Calculated properties

When K2ReBr6 in Fm-3m (on the lattice of K2ReCl6) is calculated with GGA-PBEsol, the largest spin moment on one atom is 1.835 μB.
In the lab, CsCdCl3 (P63/mmc) shows an optical gap of 4.75 eV (optical absorption). When cubic CsCdCl<sub>3</sub> in Pm-3m is calculated with GGA-PBE, the computed band gap is 1.71 eV.
When Sc<sub>2</sub>Sb<sub>2</sub>Te<sub>3</sub> in R-3m is calculated with LDA, the energy of formation is -0.21 eV per atom.
We ran GGA-PBEsol on CuGaW<sub>2</sub>O<sub>8</sub> in P2 (+3% biaxial strain in the (001) plane, other dimensions held) and found that its mean in-plane stress, positive in tension is 8.960 GPa.